Computed values

Within DFT (PBEsol), LiNbO3-type manganese metastannate (-1.5% isotropic strain within the (0001) plane) is found to have a lattice constant a of 5.287 Å, a lattice constant c of 14.33 Å, a density of 6.364 g/cm³, a mean distance to the nearest neighbour of 2.049 Å, a shortest distance from Sn to its first shell of neighbours of 2.051 Å and a longest distance from Sn to its first shell of neighbours of 2.129 Å.
Within revTPSS, CdS (P63mc) is found to have a calculated smallest direct gap of 1.242 eV. In experiments on CdS (zincblende, F-43m), the band gap is 2.4 eV (300 K, direct).
Within DFT (PBE), AlCo2VO6 (R3, no. 146) (remark: doubtful) is found to have a net magnetic moment of 0.20 μB per atom.
Within MACE-MPA-0 (machine-learned potential), CoMnSc (Amm2, no. 38) (-1% isotropic strain within the (100) plane) is found to have an energy relative to the unstrained cell of 2.312 meV/atom and a mean in-plane stress, positive in tension of -2.724 GPa.
Within optB88-vdW, BiSnLi (F-43m, no. 216) is found to have a lowest optical phonon at the zone centre (negative if imaginary) of 95.08 cm⁻¹.
sphalerite zinc telluride was studied in DFT-LDA, where its hole mass (harmonic mean over directions) equals 0.179 m_e. Measurements on it find a hole mass of 0.6 m_e (300 K).
Within DFT (PBE), Sn2NiCu2Ag3 (R3m, no. 160) (remark: doubtful: it includes the strain energy of another functional's geometry) is found to have a formation energy of 0.14 eV per atom.
Ni5Ce (P6/mmm, no. 191) (under a pressure of 12 GPa, starting symmetry P6/mmm) was studied in DFT (PBEsol), where its volume equals 12.4 Å³ per atom. Experimentally, Ni5Ce (P6/mmm) at ambient pressure has a volume of 13.62 Å³/atom (diffraction).
ZnPtTi2 (P4mm, no. 99) was studied in revPBE, where its volume equals 16.0 Å³ per atom.
cubic PbTiO3 (Pm-3m) was studied in DFT-LDA, where its calculated smallest direct gap equals 1.525 eV.
Within PET-OMat-S (machine-learned potential), PdCo2Fe (Pmmm, no. 47) (remark: without LO-TO splitting) is found to have a highest zone-center phonon frequency of 232 cm⁻¹.
Within PET-OMat-S (machine-learned potential), BiSnMn6 (P-6m2, no. 187) is found to have a lowest optical phonon at the zone centre (negative if imaginary) of 104.1 cm⁻¹.
Nb2O5 (niobium(V) oxide) (Pmmn, no. 59) was studied in r2SCAN meta-GGA, where its lowest optical phonon at the zone centre (negative if imaginary) equals 39.34 cm⁻¹.
Within HSE06 hybrid DFT, GaBP2 (P-4m2, no. 115) (at p = 15 GPa) (remark: doubtful: the step to a band edge, which was taken from another method's bands, may not hold here) is found to have a calculated band gap of 0.63 eV.
Within DFT (PBEsol), W2TaMo (P4/mmm, no. 123) is found to have an elastic constant C13 of 184.3 GPa, an elastic constant C33 of 486.8 GPa, an elastic constant C44 of 115.0 GPa, a Drude plasma energy (mean over directions) of 6.981 eV, a Drude plasma energy (in the basal plane) of 6.937 eV and a Drude plasma energy (along c) of 7.067 eV.
Within optB88-vdW, TaYBr7Cl (P1, no. 1) (+1.2% isotropic strain within the (100) plane) (remark: doubtful) is found to have a hole mass (harmonic mean over directions) of 1.585 m_e.